GaNbS2Se2 (Pm)
functional: optB88-vdW
remark: without LO-TO splitting
ω_max(Γ): 358 cm-1

stishovite (SiO2) (P4_2/mnm), (100) slab, slab thickness = 6.3 Å
functional: DFT-r2SCAN
surface energy per unit area: 1.4 J m⁻²
experiment: SiO2 (amorphous): mean surface energy 0.26 J/m² (siloxane (Si-O-Si) surface)

Cs2SnI6 double perovskite
functional: revTPSS
volume: 46 Å3/atom
experiment: volume 43.67 Å³/atom (293 K, diffraction)

hexagonal Na3Sb(0001) surface, slab thickness = 4.8 Å
functional: SCAN
electron affinity χ: 1.9 eV
experiment: Na3Sb (P63/mmc): electron affinity 2.1 eV

AuAg3, thin film exposing the (0001) face, approx. thickness 10 Å, Mg instead of the outermost Ag
functional: DFT-PBE
work function: 4.1 eV

Ga3V3N8 (P-6)
functional: DFT-PBEsol
remark: doubtful
density of states within about 0.4 eV of the Fermi energy: 0.145 states/eV per atom

pyrite-type ZnSe2 (Pa-3)
functional: PBE0
computed largest energy gap near the Fermi level: 2.364 eV
computed energy gap between occupied and unoccupied states: 2.364 eV

CsKBr2 (R-3m)
functional: HSE06@PBE
computed VBM–CBM gap: 5.3 eV

Ba2N (R-3m), (11-20) surface, 4.0 Å film
functional: r²SCAN+D3(BJ)+SOC
remark: doubtful
density of states within about 0.2 eV of the Fermi energy: 0.438 states/eV per atom

Si4GeC (Pm)
functional: GFN1-xTB (tight binding)
volume: 18 Å3/atom

zinc-blende CdTe (F-43m), (110) surface, 4.5 Å film
functional: DFT-HSE06
computed minimum vertical band gap: 2.797 eV
experiment: bulk CdTe (sphalerite, F-43m): band gap 1.5 eV (at Γ)

Fe2GeSi (P-6m2)
functional: DFT (LDA)
density of states within about 0.4 eV of the Fermi energy: 0.806 states/eV per atom
spin polarisation of the electronic states near the Fermi level: -54.77 %
largest local magnetic moment (spin contribution): 1.301 Bohr magnetons

alpha-Bi
functional: PET-MAD-S 1.6 (machine-learned potential)
volume: 37 Å3/atom
experiment: volume 35.39 Å³/atom (diffraction)

Li4Mg2AuGa (R3m)
functional: DFT-PBE
volume: 17 Å3/atom

MoSSe (P-6m2), neutral molybdenum monovacancy (next to 6 S), 24-atom cell, μi = μi(pure element)
functional: PBE+D3(BJ)
formation enthalpy: 6.8 eV

rhombohedral Sb2Se3, two-dimensional crystal, 2-layer
functional: PBE+D3
electron affinity χ: 4.8 eV
experiment: Sb2Se3 (Pnma): electron affinity 4.15 eV